Calculated properties

Within PET-OMat-S (machine-learned potential), HfCo6Ge6 (P6/mmm) is found to have a mean atomic volume of 13.2 Å^3/atom.
Within GGA-PBE, beta-Ge3N4 (P63/m) is found to have a mean atomic volume of 12.8 Å^3/atom.
Fe2PtNi (Pmmm) was studied in GGA-PBEsol, where its mean atomic volume equals 12.2 Å^3/atom.
Ga4NPAs2 (R3m) was studied in PET-MAD-S 1.6 (machine-learned potential), where its mean atomic volume equals 19.1 Å^3/atom.
ordered Zr0.75Ti0.25O2 (Amm2) was studied in GGA-PBE, where its mean atomic volume equals 11.3 Å^3/atom.
GeBiSb3Se7 (P3m1) was studied in DFT-LDA, where its mean atomic volume equals 25.1 Å^3/atom.
Within SevenNet-l3i5 (machine-learned potential), Pr3GaC (Pm-3m) is found to have a mean atomic volume of 27.0 Å^3/atom.
Within GGA-PBEsol, InBaH3 (Pm-3m) is found to have a mean atomic volume of 15.3 Å^3/atom.
Within r²SCAN, CrSi2 (P6_422) is found to have a mean atomic volume of 11.6 Å^3/atom. Experiment gives it a volume of 12.02 Å³/atom (diffraction).
Within GGA-PBE, ZrSi3O8 (Fmm2) is found to have a mean atomic volume of 20.9 Å^3/atom.
Li2CuO2 (C2/m) was studied in SevenNet-0 (machine-learned potential), where its mean atomic volume equals 10.6 Å^3/atom. In experiments on Li2CuO2 (Immm), the volume is 9.80 Å³/atom (diffraction).
Ga3AlAs3Sb (P3m1) (-1.2% equibiaxial strain in (10-10)) was studied in GFN1-xTB (tight binding), where its mean atomic volume equals 24.2 Å^3/atom.
GeSc2Se2Te2 (I-4m2) (-3.6% equibiaxial strain in (001)) was studied in DFT-LDA, where its mean atomic volume equals 23.1 Å^3/atom.
Mg3Au (P6_3/mmc) was studied in optB88-vdW, where its mean atomic volume equals 20.6 Å^3/atom. Measurements on it find a volume of 19.72 Å³/atom (diffraction).
TiSi (Cmmm) (+1.5% equibiaxial strain in (001)) was studied in r²SCAN, where its mean atomic volume equals 14.6 Å^3/atom.
Within GGA-PBEsol, TbCuIn (P-62m) (-0.75% biaxial strain in the (0001) plane) is found to have a mean atomic volume of 20.3 Å^3/atom.